DFT results

HgMn3S2Te2 (R3m), on the lattice of HgZn3S2Te2
functional: PBEsol+DMFT
largest long-lived d-shell local moment in the paramagnetic state: 4.463 Bohr magnetons
largest instantaneous d-electron local moment: 4.511 Bohr magnetons

Al3BN2Sb2 (P3m1)
functional: HISS
lowest zone-centre optic mode frequency (negative when imaginary): 36.02 1/cm

cubic ScAgGa2 (Fm-3m, #225)
functional: PBEsol
shear modulus (VRH average): 21.95 GPa
E_Hill: 60.83 GPa
VRH Poisson's ratio: 0.386
longitudinal wave velocity of the polycrystalline aggregate: 4.076 km s⁻¹
speed of sound (shear waves, polycrystal): 1.760 km s⁻¹
Debye temperature from elastic constants: 229.7 K

tetragonal MgPd5Se (P4/mmm, #123)
functional: vdW-DF-cx
remark: doubtful: it includes the strain energy of another functional's geometry
formation energy: -0.34 eV atom⁻¹

cubic NbRhGe (F-43m, #216)
functional: PET-OMAD-S (machine-learned potential)
longitudinal wave velocity of the polycrystalline aggregate: 5.810 km s⁻¹
speed of sound (shear waves, polycrystal): 2.993 km s⁻¹
Debye temperature from elastic constants: 386.9 K

α-PbO2-type germanium(IV) oxide (Pbcn, #60)
functional: SG4
average volume per atom: 9.2 Å^3/atom
expt.: GeO2 (P42/mnm): volume = 9.26 Å³/atom (diffraction)

rhombohedral Ti4BN3 (R-3m, #166)
functional: PET-OMAD-S (machine-learned potential)
c44: 186.1 GPa
VRH Poisson's ratio: 0.255
longitudinal wave velocity of the polycrystalline aggregate: 8.982 km s⁻¹
speed of sound (shear waves, polycrystal): 5.152 km s⁻¹
Debye temperature from elastic constants: 798.8 K

orthorhombic MgLaZn2In (F222, #22)
functional: r2SCAN
cell length a: 6.245 Å
b lattice parameter: 6.263 Å
c-axis lattice parameter: 11.50 Å
mass per unit volume: 6.037 g/cm³
mean nearest-neighbour distance: 2.750 Å
mean bond length at the La site for 16-fold coordination: 3.491 Å